DFT results

| compound | space group | system | measured | functional | average volume per atom [Å^3/atom] |
|---|---|---|---|---|---|
| In2Ga2Se3Te | P3m1 | - | - | PBE+D3(BJ) | 28 |
| MgAl7 | R-3m | - | - | PET-OMAD-S (machine-learned potential) | 17 |
| Ti3VSi4 | Pmmm | - | - | PET-OMAD-S (machine-learned potential) | 14 |
| FeCoB | Cm | - | - | DFT-PBEsol | 9 |
| SnGeSi2O8 | Amm2 | - | - | SevenNet-0 (machine-learned potential) | 10 |
| Al8O8TeSe3 | C2/m | at 2.5 GPa | - | DFT-PBEsol | 15 |
| HgCd3S2Se2 | Pmm2 | - | - | DFT-r2SCAN | 27 |
| Sn4SiGe3 | Cm | -3% equibiaxial strain in (001) | - | PET-OMAD-S (machine-learned potential) | 27 |
| cotunnite-type CaF2 | - | - | CaF2 (Fm-3m): volume 13.50 Å³/atom (100 K, diffraction) | SevenNet-l3i5+D3(BJ) (machine-learned potential) | 13 |
| wurtzite BP | - | - | BP (F-43m): volume 11.77 Å³/atom (diffraction) | DFT-PBE | 12 |
| Zr5CN4 | R-3m | at 6 GPa | - | PET-MAD-S 1.6 (machine-learned potential) | 12 |
| Pt3Pb2TeS | R3m | - | - | DFT-PBE | 24 |